{"formula": "FeB-type titanium monosilicide", "sg": "Pnma, orthorhombic", "xc": "LDA", "remark": "doubtful: it includes the strain energy of another functional's geometry", "formation enthalpy [eV atom⁻¹]": -0.8, "experiment": "formation enthalpy = -143 kJ/mol, or -0.741 eV/atom (mass spectrometry)"}
{"formula": "Hg2SeTe", "sg": "P3m1", "case": "(11-20) surface, 6.7 Å film", "xc": "PET-MAD-S 1.6 (machine-learned potential)", "surface energy [J/m²]": 0.2}
{"formula": "beta-YDS", "xc": "PBEsol", "low-frequency dielectric constant": 9}
{"formula": "Zr2CN", "sg": "R-3m, rhombohedral", "case": "neutral interstitial O atom, 28-atom simulation cell, with respect to the elemental phases", "xc": "PBEsol", "energy of formation [eV]": -0.3}
{"formula": "Ni3CoMoSi7", "sg": "R3m, rhombohedral", "case": "Sn at the Si position (site 5 of 7), 1 out of 21", "xc": "PET-OMat-S (machine-learned potential)", "substitution energy [eV]": 1.1}
{"formula": "Ti3ZrSi4", "sg": "Pm, monoclinic", "xc": "PBE+D2", "density of electronic states g(E) within roughly 0.4 eV on either side of the Fermi level [states/eV per atom]": 0.389}
{"formula": "Zn5Ni5Ca2", "sg": "P-3m1, trigonal", "xc": "PBE+rVV10L", "calculated VBM–CBM gap [eV]": 0.0}
{"formula": "GaInSe2", "sg": "R3m, rhombohedral", "case": "two-dimensional crystal, 2-layer-thick film", "xc": "HSE06@PBE", "remark": "doubtful", "ionization potential (IP) [eV]": 5.8}